GaBiO4 in Cmmm / DFT (LDA) / V/N 11.5 Å3/atom
orthorhombic tridymite (SiO2) in C2221, -1% biaxial strain in the (100) plane / rigid-ion Morse (force field) / V/N 14.8 Å3/atom [experimental value: unstrained SiO2 (C2221): volume 15.08 Å³/atom (diffraction)]